Calculated properties

[PBEsol] Pb6Te5I2 in No. 1: volume per atom = 36.2 Å³/atom
[r2SCAN] MnMoF6 in No. 148: volume per atom = 14.1 Å³/atom
[PBE] Rb2CuMnCl6 in P42/mnm: volume per atom = 26.4 Å³/atom
[r2SCAN] perovskite-type CdVO3: volume per atom = 10.6 Å³/atom
[PBEsol] α-NaAlO2: volume per atom = 9.5 Å³/atom
[r2SCAN] NiIn2Te4 in I4/m: volume per atom = 32.8 Å³/atom
[r²SCAN+rVV10] FeMoBr6 in Cc: volume per atom = 27.7 Å³/atom
[r2SCAN] Y2Rh3B2 in No. 63, NSP calculation: volume per atom = 15.7 Å³/atom
[PBE] Ag2SrO2 in No. 141: volume per atom = 17.4 Å³/atom
[r²SCAN+rVV10] NaCrCl3 in No. 62: volume per atom = 21.1 Å³/atom
[r2SCAN] KLiCoO2 in No. 14: volume per atom = 13.2 Å³/atom
[r²SCAN+D4] GeCH6 in No. 146: volume per atom = 11.5 Å³/atom
[HSE06] CsKPd2F6 in Fm-3m: volume per atom = 16.4 Å³/atom
[r2SCAN] CuZn2AlTe4 in I-42m: volume per atom = 28.0 Å³/atom
[PBE] CeCo2Be2 in I4/mmm: volume per atom = 13.3 Å³/atom
[r2SCAN] Na2Cu7S6 in No. 156: volume per atom = 16.9 Å³/atom
[r2SCAN] GdMg4Ag5 in P4/m: volume per atom = 19.4 Å³/atom
[PBE] AlF3 in Fd-3m: volume per atom = 14.5 Å³/atom; vs experimental value: AlF3 (R-3c): volume = 10.92 Å³/atom (diffraction)
[r²SCAN+U] Ba4CaMn2MoO12 in No. 160: volume per atom = 14.4 Å³/atom
[PBE] EuPt2In in No. 194: volume per atom = 21.6 Å³/atom
[PBE] Fe3CoB4 in No. 6: volume per atom = 7.9 Å³/atom
[r2SCAN] Ta4C2N in No. 164, NSP calculation: volume per atom = 12.1 Å³/atom
[r2SCAN] Li3SnBi2 in No. 141: volume per atom = 23.7 Å³/atom
[r²SCAN+U] KNiF4 in No. 148: volume per atom = 13.8 Å³/atom
[r2SCAN] InGaIr2S6 in No. 43: volume per atom = 19.2 Å³/atom
[r2SCAN] HfOsSi in P-62m: volume per atom = 15.6 Å³/atom
[r2SCAN] Y3Mg2CoSi3 in No. 38: volume per atom = 19.8 Å³/atom
[r²SCAN+rVV10] Na2BeF4 in No. 121: volume per atom = 14.8 Å³/atom; vs experimental value: Na2BeF4 (P21/c): volume = 12.51 Å³/atom (diffraction)
[r²SCAN+D4] OH2I2Cl in C2: volume per atom = 23.5 Å³/atom
[r2SCAN] RbLiCaTe2 in I-4m2: volume per atom = 37.3 Å³/atom
[r²SCANh] Na2Cd4S5 in No. 156: volume per atom = 23.9 Å³/atom
[r2SCAN] Li4BeAs2 in No. 160: volume per atom = 14.4 Å³/atom